Simulation summary

According to DFT (r2SCAN), Sn₄LiNaCl₁₀ (I422) (at a pressure of 6 GPa) has a volume of 22 Å³ per atom.
According to DFT-PBEsol, Sn2Sb2Te3S2 (Cm) (-3% biaxial strain in the (100) plane) has a volume of 28 Å³ per atom.
According to DFT-PBEsol, RhSrBaGe (R3m) ((0001)-plane biaxial strain: -1%) has a volume of 33 Å³ per atom.
At the PET-OMat-S (machine-learned potential) level, SnAl₂Co₂ (P3̄m1) shows a volume of 15 Å³ per atom.
According to DFT-PBEsol, Au₂AgK₂FrP₂ (C2/m) has a volume of 27 Å³ per atom.
According to DFT (LDA), Be₂Si₂P₃Bi (C2) has a volume of 18 Å³ per atom.
According to r2SCAN+rVV10, SnTi₄Se₆Te₄ (P3m1) has a volume of 25 Å³ per atom.
At the PET-MAD-S 1.6+D3(BJ) (machine-learned potential) level, GaAl3SbPAs2 (Imm2) (Imm2 order with 100% unlike pairs) shows a volume of 23 Å³ per atom.
According to DFT (r2SCAN), CuAuPtSc (Pmmm) ((001)-plane biaxial strain: +0.75%) has a volume of 16 Å³ per atom.
According to DFT (LDA), BiInTlH (P3m1) has a volume of 24 Å³ per atom.
According to SCAN, HfBaSb₂O₈ (P3̄m1) has a volume of 18 Å³ per atom.
At the SevenNet-l3i5 (machine-learned potential) level, InCu₃SrSe₄ (Ama2) shows a volume of 24 Å³ per atom.
According to PET-OMAD-S (machine-learned potential), HgMg2S2Te (P3m1) (-0.5% uniaxial strain along [0001]) has a volume of 26 Å³ per atom.
At the DFT (r2SCAN) level, NiBiO₃ (R3m) shows a volume of 12 Å³ per atom.
According to hybrid DFT (HSE06), diamond cubic Si (Fd-3m) has a volume of 20 Å³ per atom. Experiment gives it a volume of 20.02 Å³/atom (298 K, diffraction).
According to DFT-PBEsol, TiHf₂SiO₈ (P2/m) has a volume of 11 Å³ per atom.
At the hybrid DFT (HSE06) level, Al₂Cu₂PtIr (Fmm2) shows a volume of 15 Å³ per atom.
At the hybrid DFT (HSE06) level, MoTiSr₂O₆ (Fm3̄m) shows a volume of 12 Å³ per atom.
According to DFT-PBEsol, ZnBeSeTe (Pmm2) ((010)-plane biaxial strain: -2%) has a volume of 22 Å³ per atom.
At the DFT-PBEsol level, AlCaBr₆ (Fm3̄m) shows a volume of 37 Å³ per atom.
According to r2SCAN+rVV10, Fe4Ni5 (I4/mmm) has a volume of 11 Å³ per atom.
At the WC level, GaInPAs (Pmm2) shows a volume of 24 Å³ per atom.
According to DFT (r2SCAN), CrZr₅N₆ (C2/m) (remark: not the ground state) has a volume of 12 Å³ per atom.
According to EAM (force field), Cu₅Ni₂Al (C2/m) (at a pressure of 5 GPa) has a volume of 12 Å³ per atom.
According to DFT-PBEsol, Cd₂TeSO₈ (P4̄m2) has a volume of 27 Å³ per atom.
At the DFT-PBEsol level, NiFe₃ (Pm3̄n) shows a volume of 11 Å³ per atom.
At the MACE-MPA-0 (machine-learned potential) level, Zn2AlBiO6 (R3) shows a volume of 11 Å³ per atom.
At the DFT (r2SCAN) level, Sr2ZrIrO6 (C2/m) (at 2 GPa) shows a volume of 13 Å³ per atom.
According to PET-MAD-S 1.6 (machine-learned potential), BC8 C has a volume of 6 Å³ per atom. Measurements on C (Fd-3m) find a volume of 5.67 Å³/atom (diffraction).
According to PET-OMat-S (machine-learned potential), SnAu₂Se₂Te (Cmc2₁) (at a pressure of 0.5 GPa) has a volume of 30 Å³ per atom.
According to PET-OMat-S (machine-learned potential), CoPt3 (Cmmm) has a volume of 15 Å³ per atom. Experimentally, CoPt3 (Pm-3m) has a volume of 14.06 Å³/atom (diffraction).
According to DFT-PBEsol, AgAuLa₂Mg₄ (Amm2) ((010)-plane biaxial strain: +2.4%) has a volume of 25 Å³ per atom.